C9H10ClN3O (P-1): theory against experiment

Volume: calculated: r2SCAN+rVV10 9.09 Å³/atom | lab: 9.92 Å³/atom (293 K, diffraction)